DFT results

NiMnSb2 [P-3m1] was studied in SevenNet-l3i5 (machine-learned potential) (remark: not the ground state), where its volume equals 18.7 Å³/atom.
Measurements on ZnGeN2 (Pna21) find a volume of 11.40 Å³/atom (diffraction). Within DFT (PBEsol), orthorhombic ZnGeN2 [Pna21] is found to have a volume of 11.6 Å³/atom.
Within SevenNet-0 (machine-learned potential), AlSc3O6 [Cm] is found to have a volume of 11.5 Å³/atom.
HfMo2N3 [P63/mmc] (+2% biaxial strain in the (11-20) plane) was studied in DFT (PBEsol), where its volume equals 10.6 Å³/atom.
CdI2-type HfS2 was studied in PBE+D3(BJ), where its volume equals 21.5 Å³/atom.
Within SevenNet-0 (machine-learned potential), GaNi2Sb [Pmn2_1] (remark: doubtful: it relaxed to a cell whose proportions differ from the given one's by over 8%) is found to have a volume of 15.1 Å³/atom.
SnPbCs2Br2Cl4 [I4/mmm] was studied in PET-MAD-S 1.6 (machine-learned potential), where its volume equals 37.2 Å³/atom.
ordered Sn0.1Si0.4Ge0.5 [R3m] was studied in MACE-MPA-0 (machine-learned potential), where its volume equals 23.1 Å³/atom.
Within DFT (PBE), GeBi2S2Te2 [I-4m2] is found to have a volume of 28.7 Å³/atom.
Within PET-OMAD-S+D3(BJ) (machine-learned potential), ordered YSc0.5In0.5N2 [Cm] is found to have a volume of 12.8 Å³/atom.
Within DFT (PBEsol), SnNaClBr2 [P4/mmm] is found to have a volume of 35.9 Å³/atom.
ZrMoN2 [P-6m2] was studied in DFT (PBEsol), where its volume equals 10.9 Å³/atom.
AlZrHfN3 [P3m1] was studied in RPBE, where its volume equals 11.1 Å³/atom.
ordered Hf0.5Zr0.5SiO4 [Amm2] was studied in DFT (PBEsol), where its volume equals 11.1 Å³/atom.
When Sb2O5 (C2/c) is measured, the volume is 11.37 Å³/atom (diffraction). Sb2O5 [P21/c] was studied in DFT (r2SCAN), where its volume equals 11.4 Å³/atom.
Experimentally, Ge (Fd-3m) has a volume of 22.63 Å³/atom (298 K, diffraction). Within PET-OMat-S (machine-learned potential), Ge is found to have a volume of 24.0 Å³/atom.
Within PET-OMAD-S (machine-learned potential), PtSn3S7Se [R3m] is found to have a volume of 22.8 Å³/atom.
Within DFT (PBE), VPdGa [Amm2] is found to have a volume of 14.9 Å³/atom.
ordered Ga0.5Al0.5Sb [Cm] was studied in PET-OMat-S+D3(BJ) (machine-learned potential), where its volume equals 29.0 Å³/atom.
Within DFT (r2SCAN), TaCuAl [Amm2] is found to have a volume of 14.4 Å³/atom.
Ni3PdSi4 [Pm] was studied in GFN1-xTB (tight binding) (remark: doubtful: it relaxed to a cell whose proportions differ from the given one's by over 8%), where its volume equals 14.4 Å³/atom.
Within DFT (PBEsol), Ti2TaNbSi8 [Cm] (+1% uniaxial strain along [001]) is found to have a volume of 14.3 Å³/atom.
LuSbO3 [R-3] was studied in DFT (r2SCAN), where its volume equals 15.2 Å³/atom.
In experiments on SnCoCu2S4 (I-42m), the volume is 19.63 Å³/atom (diffraction). stannite-type SnCoCu2S4 was studied in DFT-LDA (remark: doubtful), where its volume equals 18.1 Å³/atom.
Within DFT (PBE), Sn2SSe [R-3m] is found to have a volume of 26.4 Å³/atom.
Within DFT (r2SCAN), ordered TaW0.5Mo0.5P2 [Pmm2] is found to have a volume of 15.1 Å³/atom.
Within PET-OMAD-S (machine-learned potential), Hg3Na [Pm-3m] is found to have a volume of 23.2 Å³/atom.
Au3Pd [I4/mmm] (ε_[001] = +0.75%, uniaxial) was studied in PET-OMat-S (machine-learned potential), where its volume equals 17.2 Å³/atom.
PbSnSeTe [R3m] (ε_[0001] = -2.4%, uniaxial) was studied in DFT-LDA, where its volume equals 28.5 Å³/atom.
Within PBEsol+D3, ordered Mg0.5Zn0.5O [P3m1] (+1.5% (11-20) biaxial strain) is found to have a volume of 11.9 Å³/atom.
ordered Hf0.25Zr0.25Ti0.5Si [Pm] was studied in DFT (PBE), where its volume equals 16.3 Å³/atom.
ordered Sc0.25In0.5Ga0.25N [Cm] (-1% (001) biaxial strain) was studied in SevenNet-0 (machine-learned potential), where its volume equals 14.4 Å³/atom.